DFT results

formula	space group	case	theory	remark	magnetic moment [μB per atom]	expt.
tetragonal Fe6CoPt2Ni	P4mm, No. 99	(110)-oriented surface, 3.8 Å film	HSE06	-	2.29	-
tetragonal IrCoPtAl	P4mm, No. 99	(110)-oriented surface, 5.9 Å film	LDA	-	0.57	-
CrPd3Cu3	-	(0001)-oriented film, about 11 Å thick (on the ordered crystal's own axes)	HISS	not the ground state	0.66	-
Co2Ni7	-	(11-20)-oriented film, about 8 Å thick ({211} on the underlying cubic axes), with Cu for the outermost Ni	HSE06	-	0.91	-
tetragonal IrRhCo2	I-4m2, No. 119	-	PBEsol	-	0.51	-
trigonal SrMnTeO6	P312, No. 149	(11-20)-oriented surface, 5.1 Å film	PBEsol	-	0.33	-
FrRuF6	R-3m	(11-20) surface, 4.1 Å film	r2SCAN	-	0.38	-
monoclinic CoCuAl	P2_1/m, No. 11	(100)-oriented surface, 7.7 Å film	LDA	-	0.39	-
monoclinic Ni3Cu4	C2/m, No. 12	(001)-oriented surface, 15.6 Å film	PBEsol	-	0.09	-
tetragonal Fe3CoPt4	P4/mmm, No. 123	(110)-oriented surface, 9.5 Å film	HISS	doubtful: the cells may be in different spin or electronic states, so their differences needn't come from the stated change	1.75	-
rhombohedral FeCo3	R-3m, No. 166	(11-20)-oriented surface, 4.9 Å film	HISS	-	2.25	-
hexagonal CsVI3	P6_3/mmc, No. 194	(10-10)-oriented surface, 13.8 Å film	HSE06	not the ground state	0.60	-
orthorhombic AlCoNiCu	Pmmm, No. 47	-	r2SCAN	-	0.24	-
Fe5Pt2PdNi2	Pmmm	(110) surface, 6.4 Å film	HSE12s	doubtful: the cells may be in different spin or electronic states, so their differences needn't come from the stated change	1.98	-
tetragonal TaCo8	I4/mmm, No. 139	(101)-oriented surface, 9.6 Å film	PBEsol	-	1.16	-
U2ReAl3	P63/mmc	-	PBEsol+SOC	-	0.51	-
hexagonal MgFe2	P6_3/mmc, No. 194	(10-10)-oriented surface, 8.3 Å film	HSE06	-	1.83	-
orthorhombic Ba2CuF6	Cmce, No. 64	-	LMBJ	-	0.11	-
rhombohedral KPrTe2	R-3m, No. 166	-	LDA	-	0.50	-
hexagonal EuAuAs	P6_3/mmc, No. 194	-	PBEsol+U+SOC	-	2.32	saturation moment per atom = 2.267 μB (in a saturating field, along c, 2 K, magnetisation isotherm)
trigonal Mn6CN2	P-31m, No. 162	(11-20)-oriented surface, 9.4 Å film	PBEsol	-	1.37	-
CoCu	R-3m	(11-20) surface, 5.0 Å film	r2SCAN+rVV10	-	0.96	-
NiAu2	C2/m	(001) surface, 6.7 Å film	PBEsol	-	0.12	-
tetragonal Rb2NiCl5	I4mm, No. 107	(100)-oriented surface, 10.5 Å film	HISS	-	0.12	-